Be$_{11}$C$_{4}$N$_{2}$ [P3m1] was studied in DFT-HSE06, where its calculated VBM–CBM gap equals 1.46 eV.
BaPd4Ge [Cmcm] was studied in the learned potential PET-MAD, at its own relaxed structure and not DFT's, where its equilibrium volume predicted by a machine-learned interatomic potential equals 19.04 Å^3/atom, its ML-potential energy of formation for structures optimised with the same potential equals -0.527 eV/atom and its machine-learned force field energy above the hull of competing phases at MLFF-optimised geometries equals 85 meV atom⁻¹.
Within DFT-HSE06, Li$_{3}$BaCuSe$_{3}$ [Pmm2] is found to have a calculated VBM–CBM gap of 2.00 eV.
Within an optimally tuned hybrid with spin-orbit coupling, K$_{2}$MoO$_{4}$ (potassium molybdate) [C2/m] is found to have a calculated VBM–CBM gap of 7.46 eV.
Within HSEsol, K₂AsBr₅ [I4mm] is found to have a calculated smallest direct gap of 3.60 eV, a density of 3.40 g cm⁻³ and an energy relative to competing phases of 27 meV atom⁻¹.
Within DFT-PBE, K$_{2}$NiTe$_{2}$ [Immm] is found to have a calculated VBM–CBM gap of 0.28 eV.
Within r2SCAN+rVV10, Na$_{2}$CaCl$_{4}$ [I$\bar{4}$2d] is found to have a magnetization M of 0.00 μB/atom.
Within r2SCAN+rVV10, Hf$_{3}$Te$_{2}$ [I4/mmm] is found to have a shear modulus of elasticity of 38 GPa and a modulus of elasticity of 93 GPa.
Within r2SCAN+U, ilmenite-type zinc metatitanate is found to have a calculated smallest direct gap of 3.59 eV. When it is measured, the band gap is 3.1 eV.
Within DFT-HSE06, MgS (magnesium sulfide) [F$\bar{4}$3m] is found to have a magnetization M of 0.00 μB/atom.
Within r2SCAN+rVV10, Co$_{2}$OF$_{3}$ [P$\bar{3}$m1] is found to have a max. atomic moment of 2.64 μ_B and a magnetization of 0.00 T.
Within DFT-r2SCAN, YbNi2H7 [C2/m] is found to have a magnetization M of 0.00 μB/atom.
Within DFT-PBEsol, Th$_{2}$Pd$_{2}$Sn [Cmmm] is found to have a density of 11.33 g cm⁻³ and a total density of states (TDOS) at E$_{F}$ of 0.81 per eV per atom.
Mg$_{2}$TiO$_{4}$ (magnesium orthotitanate) [Imma] was studied in DFT-r2SCAN, where its average volume per atom equals 10.7 Å^3/atom.
Within DFT-PBE, CePt$_{2}$B [P6$_{2}$22] is found to have a density of 12.99 g cm⁻³, an energy relative to competing phases of 23 meV atom⁻¹, an atomisation energy per atom of 6.29 eV/atom and a total density of states (TDOS) at E$_{F}$ of 1.43 per eV per atom.
Within DFT-r2SCAN, Li2MgIn [Fm-3m] is found to have a shear modulus of elasticity of 24 GPa and a modulus of elasticity of 59 GPa.
Within r2SCAN+U, NaLi$_{3}$Cr$_{3}$F$_{12}$ [Pnnn] (remark: the magnetic order is undecided) is found to have a magnetization M of 0.53 μB/atom.
Within DFT-PBEsol, KCaPd2H6 [Fm-3m] is found to have an average volume per atom of 10.2 Å^3/atom.
Na6Pt3H10 [I4/mmm] was studied in DFT-r2SCAN, where its heat of formation equals -0.40 eV/atom.
Hf$_{2}$SbS$_{5}$Br [P2$_{1}$/m] was studied in DFT-PBE, where its heat of formation equals -1.18 eV/atom.
Within DFT-r2SCAN, TmLuS3 [R3] is found to have a heat of formation of -2.35 eV/atom.
Within DFT-r2SCAN, CuFe2O2F4 [P21/c] is found to have a magnetization M of 0.00 μB/atom.
RbLu$_{2}$F$_{7}$ [P4/mbm] was studied in DFT-PBE, where its average volume per atom equals 16.1 Å^3/atom.
Within DFT-r2SCAN, Pa$_{3}$Pt$_{3}$Bi$_{4}$ [I$\bar{4}$3d] is found to have a heat of formation of -0.69 eV/atom.
Within DFT-r2SCAN, U$_{3}$Rh$_{3}$Ga$_{8}$ [Imm2] is found to have a heat of formation of -0.55 eV/atom.
Within DFT-r2SCAN, PtO2 [Pa-3] is found to have a B$_{0}$ of 289 GPa. Measurements on it find a bulk modulus of 314 GPa.
Within DFT-r2SCAN, YMgAu$_{2}$ [Fm$\bar{3}$m] is found to have a magnetization M of 0.00 μB/atom.
Within DFT-PBE, Ba$_{3}$BeO$_{3}$Te [R$\bar{3}$c] is found to have a heat of formation of -2.36 eV/atom.
Within r2SCAN+rVV10, LiGa$_{2}$IBr$_{6}$ [P1] is found to have an average volume per atom of 33.4 Å^3/atom.
LuB$_{2}$C$_{2}$ [Pbam] (NSP calculation) was studied in DFT-r2SCAN, where its density equals 7.38 g cm⁻³, its atomisation energy per atom equals 6.90 eV/atom and its total density of states (TDOS) at E$_{F}$ equals 0.16 per eV per atom.
Within DFT-r2SCAN, C$_{2}$HN$_{3}$ [Cmc2$_{1}$] is found to have a magnetization M of 0.00 μB/atom.
Mn4FeSb5 [P63/mmc] was studied in DFT-r2SCAN, where its average volume per atom equals 21.2 Å^3/atom.